Calculated properties

* NaPdNpSe3 in P21/m: HSE06 hybrid DFT calculated band gap 0.00 eV
* KV6O11 in P21: HSE06 hybrid DFT calculated band gap 1.58 eV
* NH4Be2(BO3)F2 (ABBF) in #146: HSE06 hybrid DFT calculated band gap 8.06 eV [lab value: NH4Be2(BO3)F2 (R32): optical gap 8.12 eV (UV absorption edge)]
* Na2CdMnCl6 in #146: HSE06 hybrid DFT calculated band gap 4.23 eV
* AuSeO4 in #2: HSE06 hybrid DFT calculated band gap 1.07 eV
* Rb2TlScF6 in R-3: HSE06 hybrid DFT calculated band gap 6.22 eV
* Ca2Al2SiO7 (C2AS) in #4: HSE06 hybrid DFT calculated band gap 6.12 eV [lab value: Ca2Al2SiO7 (tetragonal, P-421m): optical gap 5.74 eV (powder, host absorption edge, undoped, diffuse reflectance)]
* K3Al2(AsO4)3 in #33: r2SCAN meta-GGA calculated band gap 4.21 eV
* YbSiF7 in P21: HSE06 hybrid DFT calculated band gap 6.27 eV
* NiFeO(PO4) in #62: HSE06 hybrid DFT calculated band gap 3.53 eV
* YbMn2Sb2 in #164: HSE06 hybrid DFT calculated band gap 0.61 eV [lab value: band gap 0.4 eV (single crystal, thermal activation of resistance)]
* Ca2PdAuN in #123: HSE06 hybrid DFT calculated band gap 0.00 eV
* Sr3Ir2Sb4 in C2/m: HSE06 hybrid DFT calculated band gap 0.00 eV
* C40H26K2O8 in #15: HSE06 hybrid DFT calculated band gap 3.35 eV
* CsIrZnH6 in #149: r2SCAN meta-GGA calculated band gap 3.14 eV
* Sc4SbAsSe2 in #10: r2SCAN meta-GGA calculated band gap 0.00 eV
* CeHO in P4/nmm: HSE06 hybrid DFT calculated band gap 2.02 eV
* Sr2Sn in #62: HSE06 hybrid DFT calculated band gap 0.59 eV
* Ba6Y2W3O18 in #166: HSE06 hybrid DFT calculated band gap 4.11 eV
* C28H28Br2N4O10Zn in P-1: HSE06 hybrid DFT calculated band gap 3.44 eV
* C6H6N4O2 in #2: HSE06 hybrid DFT calculated band gap 3.87 eV
* LaH3 in Fm-3m: HSE06 hybrid DFT calculated band gap 0.26 eV [lab value: optical gap 1.87 eV]
* ZnBeO2 in I-42d: HSE06 hybrid DFT calculated band gap 4.62 eV
* AgRu2(P2O7)2 in #2: HSE06 hybrid DFT calculated band gap 0.22 eV